First-principles data

Formula, Symmetry, experiment, Method, Volume [Å³ per atom]
Cu4 Ge4 Ta5, I4/m, -, DFT-r2SCAN, 14.8
B1 Cu1 La1 O5 Ra1, P4bm, -, r2SCAN+U, 13.4
C10H28Cl2N2O2S2, P-1, "volume = 9.51 Å³/atom (296 K, diffraction)", r2SCAN+rVV10, 8.9
Pd6 Ti5 Zr1, Cmmm, -, DFT-r2SCAN, 15.9
La1 Te8 Y6, Fm-3m, -, r2SCAN+rVV10, 30.8
Na5 Sn3 Tl1, P2_1/c, -, DFT-r2SCAN, 30.2
Ba8 Fe8 O21, P1, -, r2SCAN+U, 14.4
N2 Pd1 Zr4, Cmcm, -, DFT-r2SCAN, 15.7